Calculated properties

When Al4AsP3 (#215) is calculated with PET-OMat-S (machine-learned potential), the VRH shear modulus G is 44.98 GPa, the E_VRH is 113.4 GPa, the maximum phonon frequency at Γ (simulation cell) is 415.5 1/cm, the mixing energy relative to AlP and AlAs in the F-43m structure is 4.954 meV per atom, the ν_VRH is 0.260 and the hardness (Vickers, empirical estimate) is 6.792 GPa.
When FeCoNi(100) surface (#44) (slab thickness = 5.0 Å) is calculated with EAM (force field), the γ_surf is 2.02 J/m².
We ran PET-MAD-S 1.6 (machine-learned potential) on CuAg3Br4 (#215) and found that its formation energy is -0.49 eV per atom.
As measured, bulk LuBi (Fm-3m) has a band gap of 0 eV (metallic, no gap). We ran optB86b-vdW on the (001) surface of rock-salt LuBi (Fm-3m) (9.2 Å film) and found that its calculated energy gap is 0.00 eV.
We ran GFN1-xTB (tight binding) on GeCSi6 (#8) and found that its atomic volume is 19.6 Å³/atom.
We ran DFT (PBEsol) on a neutral V vacancy in Cr2VO4 (Fd-3m) (28-atom cell) and found that its average outward movement of the atoms coordinating the defect site is 0.131 angstrom and its largest host-atom relaxation distance is 0.133 angstrom.
We ran DFT (PBE) on Mo5As4(110) surface (#87) (slab thickness = 20.3 Å) (remark: doubtful: it includes the strain energy of another functional's geometry) and found that its γ_surf is 0.96 J/m².
When a nanosheet of Ga3TeSe2 (#8) (1 layer thick) is calculated with PBE+D3(BJ), the EA is 3.83 eV.
We ran r2SCAN+rVV10 on the (110) surface of xenotime YPO4 (I41/amd) (7.3 Å film) and found that its EA is 2.37 eV.
In the lab, GaAlO3 (alloy, R-3c) shows a band gap of 6.45 eV (film, XPS energy-loss onset). When the (11-20) surface of GaAlO3 (R3c) (7.4 Å film) is calculated with PBE+D3, the calculated lowest direct band-gap energy E_dir is 2.125 eV.
When Cs2Pb2Br3Cl3 (#69) is calculated with r2SCAN meta-GGA, the electron band mass is 0.23 m0.
We ran HSE06@PBE on rutile germanium(IV) oxide(110) surface (slab thickness = 12.7 Å) and found that its ionisation energy is 9.30 eV.
We ran r2SCAN meta-GGA on a nanosheet of PbZnO2 (#99) (layer count 3) and found that its electron band mass is 0.38 m0.
When indium replacing silicon in Co3NiSi8 (#221) (1 in every 16 substituted) is calculated with revPBE, the DOS near EF (about ±0.4 eV) is 0.318 states/eV per atom.
We ran r2SCAN meta-GGA on carbon replacing boron in hexagonal rhenium diboride (#194) (1 in every 16 substituted) and found that its lattice parameter a is 2.900 angstrom, its cell length c is 7.461 angstrom, its average nearest-neighbor distance at the 3-coordinate dopant site is 1.786 angstrom and its relative change in mean atomic volume is -0.580 %.
When InGaNAs (#160) is calculated with DFT (PBE) (remark: doubtful: it includes the strain energy of another functional's geometry), the formation energy is -0.04 eV per atom.
We ran PBE+D3(BJ) on a nanosheet of Ga6TeSe5 (#8) (1 layer thick) and found that its calculated lowest direct band-gap energy E_dir is 1.768 eV.
When the (100) surface of SnSiO4 (Pmn21) (8.9 Å film) is calculated with r2SCAN meta-GGA (remark: doubtful: it includes the strain energy of another functional's geometry), the γ_surf is 1.47 J/m².
When In2AlGaO6 (#146) is calculated with r2SCANh, the calculated energy gap is 3.69 eV.
We ran DFT (PBEsol) on Ga10AlSbP12 (#1) and found that its formation energy is -0.31 eV per atom.
When NiAs-type titanium monoarsenide(11-20) surface (slab thickness = 9.0 Å) is calculated with DFT (PBE), the E_vac − EF is 4.19 eV.
We ran DFT (PBE) on TiSn3S8 (#166) and found that its K0 is 38 GPa.
We ran DFT (PBEsol) on chalcopyrite CGSe(110) surface (slab thickness = 7.9 Å) and found that its ionisation energy is 5.18 eV.
When a neutral hafnium-on-tin antisite (site 2 of 2) in HfSn3O8 (#10) (24 atoms/cell) is calculated with HSE06@PBE, the calculated widest DOS gap near the Fermi level EF is 3.601 eV and the calculated energy gap between occupied and unoccupied states is 3.601 eV.